Nb5Mn (P4/mmm), +2% uniaxial strain along [100], other dimensions held
functional: DFT-LDA
density of states within about 0.2 eV of the Fermi level: 1.001 states/eV per atom

wadsleyite (Mg2SiO4) (Imma), +2.4% biaxial strain in the (001) plane
functional: rigid-ion Morse (force field)
volume: 10.1 Å³/atom
measured: unstrained Mg2SiO4 (Imma): volume = 9.62 Å³/atom (diffraction)

TaMo3Ru10Co2 (I4/mmm), at 7.5 GPa
functional: N12
volume: 13.3 Å³/atom

TaWIrPt5 (#38)
functional: r2SCAN meta-GGA
energy of formation: -0.47 eV/atom

Ag2FeSe2O6 (#166)
functional: r2SCAN meta-GGA
remark: not the ground state; without LO-TO splitting
top optical phonon: 755 cm-1

InSbP2O8 (#12)
functional: r2SCAN meta-GGA
remark: doubtful
hole mass (harmonic mean over directions): 5.248 m_e

LaAu2AlO4 (#12)
functional: DFT (PBEsol)
volume: 14.7 Å³/atom

Sn4Si7C (#6), under biaxial strain of -1% in the (010) plane
functional: DFT (PBEsol)
density of states within about 0.4 eV of the Fermi level: 0.159 states/eV per atom
energy relative to the unstrained cell: 2.027 meV/atom
mean in-plane stress, positive in tension: -1.442 GPa

Rh6MnCuGa8 (#139)
functional: r2SCAN meta-GGA
net moment: 0.16 μB/atom

LaAgZn2 (#225)
functional: HSE06 hybrid DFT
density of states within about 0.2 eV of the Fermi level: 0.364 states/eV per atom
mean Fermi velocity: 4.695 10⁵ m/s
shear modulus (Hill average): 17.03 GPa
Young's modulus (Hill average): 46.83 GPa
elastic constant C11: 87.63 GPa
elastic constant C12: 49.58 GPa

Ti4C3Sn (#166)
functional: r2SCAN meta-GGA
density: 5.709 g/cm³
mean distance to the nearest neighbour: 2.222 Å
lattice constant a: 3.130 Å
lattice constant c: 35.60 Å
mean distance from the Sn site to its 12 nearest neighbours: 3.057 Å

NbAu3 (#59)
functional: SevenNet-0 (machine-learned potential)
remark: without LO-TO splitting
top optical phonon: 159 cm-1